[hybrid DFT (HSE06)] Cs2ThSnS4 in P2/m: volume = 32 A^3/atom
[PET-MAD-S 1.6 (machine-learned potential)] ZnAgGaTe3 in Cm: volume = 30 A^3/atom
[PET-OMat-S+D3(BJ) (machine-learned potential)] wurtzite CdS: volume = 25 A^3/atom; vs lab value: volume = 25.12 Å³/atom (diffraction)
[BLYP] AlGaB2P4 in Pm: volume = 17 A^3/atom